Computed values

Formula, Symmetry, Theory, Largest local magnetic moment (spin contribution) [Bohr magnetons], experimental value
Sc2MnSe4, Fd-3m, r2SCAN, 4.340, "ordered moment 3.57 μB (for Mn, 1.25 K, neutron powder diffraction)"